crystal & symmetry & case & theory & remark & result & measured \\
\hline
Ta4Ge3C & P-43m & - & LAK & doubtful: it includes the strain energy of another functional's geometry & E_form 0.69 eV atom⁻¹ & - \\
L12 LaPb3 & Pm-3m & - & PBEsol & - & density of states N(E) averaged over approximately EF ± 0.2 eV 0.610 states/eV per atom & - \\
hafnium oxide (HfO₂) & Pca2₁, no. 29 & -2.4% isotropic strain within the (001) plane & PBEsol & - & strain energy Es 19.74 meV per atom; ⟨σ∥⟩ (tension positive) -12.62 GPa & - \\
ordered Hg₀.₅Zn₀.₅Te & P3m1, no. 156 & lattice fixed to that of CdZnTe₂ & PBE0 & - & calculated Eg 1.30 eV & - \\
WMo₂S₆ & P3m1, no. 156 & uniaxially strained by +1% along [112̄0] & PBE+D3(BJ) & doubtful & electron effective mass m* 0.63 m_0 & - \\
ordered Mg₀.₅Cd₀.₅F₂ & Cmmm, no. 65 & +1.5% isotropic strain within the (010) plane & PBE & - & strain energy Es 3.517 meV per atom; ⟨σ∥⟩ (tension positive) 3.142 GPa & - \\
BaSnGe₃O₉ & P6̄c2, no. 188 & +1.2% isotropic strain within the (101̄0) plane & rigid-ion Morse (force field) & - & average volume per atom 16.3 Å³ per atom & unstrained BaSnGe3O9 (P-6c2): volume = 15.04 Å³/atom (diffraction) \\
HfZrS₂Se₂ & Pm, no. 6 & - & GW (G₀W₀@PBE) & - & calculated smallest direct gap 1.249 eV & - \\
ordered Si₁.₅Ge₀.₅C & P3m1, no. 156 & at 0.5 GPa & rev-vdW-DF2 & - & average volume per atom 13.9 Å³ per atom & - \\
Eu₄CoSn & F4̄3m, no. 216 & - & PBE+U & - & average volume per atom 31.8 Å³ per atom & - \\
ZrPtGe & F4̄3m, no. 216 & - & PET-MAD-S 1.6 (machine-learned potential) & - & vL (polycrystal) 4.585 km s⁻¹; transverse sound velocity vt of the polycrystalline aggregate 2.282 km s⁻¹; elastic Debye temperature θD 282.7 K & - \\
CdZnSi & P6̄m2, no. 187 & at 8 GPa & LDA & - & average volume per atom 16.4 Å³ per atom & - \\